Sr₄PBr₅ (space group C2/m) by DD-r2SCANH => calculated Eg (direct) 3.873 eV
AgAl5 (space group P-3m1) by r2SCAN+SOC => density of states N(E) averaged over approximately EF ± 0.2 eV 0.370 states/eV per atom
LiReO₄ (space group I4₁cd) by DFT-HSE06 => volume 15.2 Å^3/atom; vs expt.: LiReO4 (P-1): volume 14.47 Å³/atom (diffraction)
AgGa₂PSe₂ (space group I4̄m2) by r2SCAN+rVV10 (remark: doubtful: it includes the strain energy of another functional's geometry) => formation enthalpy -0.49 eV/atom
LaFeO₃ (space group R3̄c), up-down-up-down spin configuration by PBEsol+SOC => density of states N(E) averaged over approximately EF ± 0.4 eV 0.911 states/eV per atom, largest absolute orbital contribution to an atom's magnetic moment 0.106 μB, energy relative to the FM-initialized state 372.6 meV per Fe atom
ScPTe (space group P4/nmm), on the lattice of ScAsTe by DFT (LDA) => density of states N(E) averaged over approximately EF ± 0.2 eV 0.389 states/eV per atom
Sr₂Co₂O₅ (space group P4/mmm) by DFT (LDA) => density of states N(E) averaged over approximately EF ± 0.2 eV 0.879 states/eV per atom, spin polarisation near the Fermi level -59.83 %, maximum site-projected spin moment 1.432 μB; vs expt.: SrCoO2.5 (Ima2): ordered moment 3.12 μB (for Co, give or take 0.13, the larger of two, on the octahedral site, at 10 K, by neutron diffraction, on a powder)
Hf3ZrN2Te2 (space group P3m1) by DFT (LDA) => density of states N(E) averaged over approximately EF ± 0.2 eV 0.411 states/eV per atom
Ta₃VN₅ (space group Cm) by DFT-PBEsol => density of states N(E) averaged over approximately EF ± 0.2 eV 0.301 states/eV per atom
Fe₂Se₃O₁₂ (space group P2₁/c) by DFT-PBEsol (remark: not the ground state) => minimum optical phonon frequency ω_min at the Γ point (imaginary modes negative) 49.81 cm^-1
Ba₄Zr₄O₁₁ (space group Amm2) by MACE-MPA-0 (machine-learned potential) (remark: doubtful) => Hill-averaged shear modulus GH 71.61 GPa, isotropic Young's modulus in the Voigt–Reuss–Hill (VRH) scheme 181.0 GPa, isotropic Poisson ratio (VRH) 0.264, longitudinal wave speed cL in a polycrystal 6.156 km s⁻¹, polycrystalline transverse sound velocity 3.487 km s⁻¹, elastic Debye temperature θD 456.5 K
SiN (space group Pnnm), at 8 GPa by DFT-r2SCAN => volume 11.8 Å^3/atom